When rhombohedral Ag2CdSn3Se2S6 (R-3m) is calculated with r2SCAN+rVV10, the volume is 23.1 Å³/atom. We ran r2SCAN+U on Bi6Mg16O25 (C2/m) and found that its volume is 11.9 Å³/atom. When HfZrSe2S2 (P3m1) is calculated with r2SCAN+rVV10, the volume is 24.0 Å³/atom. When trigonal Na5Nb8O16 (P-3m1) is calculated with r2SCAN, the volume is 12.3 Å³/atom. When Si2AsPCl2 (P3) is calculated with r2SCAN, the volume is 28.8 Å³/atom. When trigonal Li4PtAg4Sn3 (P31m) is calculated with r2SCAN, the volume is 17.4 Å³/atom. We ran r2SCAN on monoclinic K2Zn2ZrS5 (C2/m) and found that its volume is 23.5 Å³/atom. When monoclinic Ca3LaFe8As8 (C2/m) is calculated with r2SCAN, the volume is 18.6 Å³/atom. When orthorhombic Ti15Ga5Sn4 (Cmcm) is calculated with r2SCAN, the volume is 17.6 Å³/atom. When orthorhombic CuBSe2 (Pna2_1) is calculated with HSE06+D3, the volume is 16.4 Å³/atom. We ran r2SCAN on monoclinic NiIrGe2 (P2_1/m) and found that its volume is 14.6 Å³/atom. We ran r2SCAN on Ca2LaReO4(PO4)2 (I41/amd) and found that its volume is 13.7 Å³/atom. We ran r2SCAN on inverse perovskite Ba3GeO (Pnma) and found that its volume is 31.1 Å³/atom. When rhombohedral Hf12C8Sb8Te (R-3m) is calculated with r2SCAN, the volume is 20.6 Å³/atom. When α-SnSe (Pnma) is calculated with optB86b-vdW, the volume is 27.0 Å³/atom. Experimentally, SnSe (Fm-3m) has a volume of 27.27 Å³/atom (diffraction). When monoclinic Nb7Pd4Pt12Au4 (C2/m) is calculated with r2SCAN, the volume is 15.9 Å³/atom. When LiUO3Cl (Imma) is calculated with r2SCAN+D4, the volume is 18.4 Å³/atom. When V3Si (P42/n) is calculated with PBEsol, the volume is 13.1 Å³/atom. As measured, V3Si (Pm-3n) has a volume of 13.03 Å³/atom (diffraction). When Nb3OsN (Im-3) is calculated with r2SCAN, the volume is 14.8 Å³/atom. When orthorhombic W9FeAl (Cmmm) is calculated with r2SCAN, the volume is 15.4 Å³/atom. We ran r2SCAN on trigonal Lu2Hf2N (P-3m1) and found that its volume is 20.2 Å³/atom. When orthorhombic MgCd2Se3 (Cmc2_1) is calculated with r2SCAN+rVV10, the volume is 27.6 Å³/atom. We ran r2SCAN on hexagonal Ta2S3 (P6_3/mmc) and found that its volume is 18.2 Å³/atom. We ran r2SCAN on tetragonal CaPd4Au8 (I4/mmm) and found that its volume is 18.2 Å³/atom. When triclinic PdIn14Ge6S28 (P-1) is calculated with r2SCANh, the volume is 22.7 Å³/atom. We ran r2SCAN on monoclinic Li6HgSi3Te2S8 (C2) and found that its volume is 21.8 Å³/atom. When monoclinic K6Ba6In5AlP12 (P2/c) is calculated with r2SCAN+rVV10, the volume is 29.9 Å³/atom. We ran r2SCAN on Ag8ZnAl7O16 (R-3m) and found that its volume is 11.1 Å³/atom. We ran r2SCAN on CdZn3O4 (P21) and found that its volume is 12.8 Å³/atom. We ran r2SCAN on monoclinic NiPt2Te3 (C2/m) and found that its volume is 23.7 Å³/atom. When YScCu2 (Fm-3m) is calculated with r2SCAN, the volume is 18.9 Å³/atom. When pyrochlore In2Ru2O7 is calculated with r2SCAN, the volume is 11.3 Å³/atom.